DFT results

Formula  Space group  Case  measured  Functional  Remark  Result
HoFeO3  Pnma  -  formation enthalpy = -1364 kJ/mol (298.15 K, solid-state electrochemical cells and DSC)  RPBE  -  ΔH_f -2.28 eV/atom
Cs2 P2 Se6 Sn1  P2_1/c, No. 14  -  -  PBE0  -  ΔH_f -0.70 eV/atom
δ-yttrium sesquisulfide  -  -  band gap = 2.58 eV (monoclinic)  revPBE  -  calculated direct band gap 1.62 eV
hübnerite (manganese tungsten oxide)  -  -  -  r²SCAN  the highest of several in any direction; with HSE06's ε∞  LO(Γ) frequency 879 cm⁻¹
As1 Cl1 Hg3 S4  P6_3mc, No. 186  -  band gap = 2.41 eV (optical absorption)  B3LYP  it relaxed far from the starting structure  calculated bandgap 2.81 eV
Er1 Pd1 Sb1  F-43m, No. 216  -  -  MS2  4f levels left out  calculated direct band gap 1.04 eV
cubic perovskite strontium titanium oxide  -  -  a = 3.905 Å (cubic perovskite, bulk)  r²SCAN  -  lattice constant a 3.910 Å
Cs1 Cu1 S3 Zr1  Cmcm, No. 63  -  -  revTPSS  -  V/N 23.8 A^3/atom
Ti3GeC2  P63/mmc  -  -  r2SCAN+D3  -  second-order elastic constant C33 365 GPa; second-order elastic constant C44 148 GPa; second-order elastic constant C66 144 GPa
aeschynite-type calcium metatantalate  -  single point on the r2SCAN geometry  -  r2SCAN with independent particles and r2SCAN's gap, at 589 nm  -  refractive index (RI) 2.25; refractive index anisotropy (Δn) 0.124
Ga1 S9 Sb1 Sm4  Aea2, No. 41  -  a = 13.64, b = 13.983, c = 14.166 Å (293 K, diffraction, on the paper's own axes)  MS2  -  lattice constant a 13.631 Å; b-axis length 13.956 Å; c-axis length 14.275 Å
Ba2 Bi1 In1 Se5  Cmc2_1, No. 36  cell and ions relaxed in r2SCAN+rVV10  -  LC-ωPBE  -  calculated direct band gap 6.54 eV
pyrite-type nickel diselenide  -  -  a = 5.96 Å (powder)  r²SCAN  -  lattice constant a 6.034 Å
rock-salt europium monoselenide  Fm-3m, No. 225  cell and ions relaxed in r2SCAN+rVV10  band gap = 1.8 eV (NaCl structure, 4f7 to 4f6(5d6s)1 gap)  r2SCAN+U, with Eu²⁺ and U = 5 eV  -  calculated bandgap 0.66 eV
Cu1 Rb2 S4 V1  Fddd, No. 70  -  -  MS2  -  ΔH_f -1.09 eV/atom
Cu2 La1  P6/mmm, No. 191  -  volume = 20.76 Å³/atom (diffraction)  MACE-MPA-0 (a learned potential that was trained on PBE), at its own relaxed structure and not DFT's  -  V/N 21.1 A^3/atom
sillenite bismuth silicon oxide  -  -  a = 10.103 Å (single crystal)  PBEsol  -  lattice constant a 10.072 Å
CaC2  I4/mmm  -  formation enthalpy = -59.8 kJ/mol (C11, 298 K)  B3LYP  -  ΔH_f -0.23 eV/atom
Cd1 Eu1 Ge1 S4  Ama2, No. 40  -  -  HSEsol  in its own antiferromagnetic order  magnetic moment per atom 0.00 μB per atom
rock-salt SmS  Fm-3m  4f electrons in the valence  a = 5.97 Å (rock salt, semiconducting state)  B3LYP  -  lattice constant a 6.071 Å
hcp rhenium  -  -  shear modulus = 178.6 GPa, Young's modulus = 462 GPa (hcp), Poisson's ratio = 0.29 (hcp, 298 K), C11 = 612.5 GPa (single crystal, 300 K), C12 = 277 GPa (hexagonal, single crystal, 293 K, ultrasonic), C13 = 195.9 GPa (hexagonal, single crystal, 293 K, ultrasonic)  revPBE+D3  -  shear modulus (isotropic average) 194 GPa; orientation-averaged Young's modulus 500 GPa; ν_iso 0.287; second-order elastic constant C11 663 GPa; second-order elastic constant C12 289 GPa; second-order elastic constant C13 223 GPa
wolframite InTaO4  P2/c  -  -  HSEsol  -  second-order elastic constant C33 330 GPa; second-order elastic constant C44 82.7 GPa; second-order elastic constant C66 81.9 GPa
monoclinic potassium ytterbium double tungstate  -  -  -  rVV10  -  spin moment per Yb atom 0.88 μ_B
PrScO3  Pnma  -  volume = 13.01 Å³/atom (298 K, diffraction)  r2SCAN+D4  -  V/N 13.1 A^3/atom
chromic oxide (Cr2O3)  R-3c, No. 167  cell and ions relaxed in r2SCAN+rVV10  refractive index = 2.5 (at 671 nm)  HSE06  on the structure from r²SCAN+rVV10, of the electrons alone, at long wavelengths  refractive index (RI) 2.30; refractive index anisotropy (Δn) 0.0441
Ba4 Cl2 Ge3 S9  P6_3, No. 173  cell and ions relaxed in r2SCAN+rVV10  band gap = 2.91 eV (hexagonal)  G0W0 from HSE06  -  calculated bandgap 4.71 eV
fluorite europous fluoride  -  -  -  r2SCANh  -  calculated direct band gap 1.40 eV
B2 NiGa  Pm-3m  -  volume = 12.09 Å³/atom (diffraction)  vdW-DF2  -  V/N 13.8 A^3/atom
gallium bromide (GaBr3)  P2_1/c, No. 14  -  -  BLYP  it relaxed far from the starting structure  lattice constant a 14.423 Å; b-axis length 10.450 Å; c-axis length 19.526 Å; lattice angle β 110.82 °
barium manganese trioxide (BaMnO3)  P6_3mc, No. 186  -  a = 5.7, c = 4.816 Å (powder X-ray diffraction)  BEEF-vdW  -  lattice constant a 5.785 Å; c-axis length 4.856 Å
chalcopyrite copper gallium ditelluride  -  -  band gap = 1.23 eV (chalcopyrite)  r2SCANh  -  calculated bandgap 1.34 eV
PdCrO2 delafossite  -  -  -  HSE06+D3  -  bulk elastic modulus 204 GPa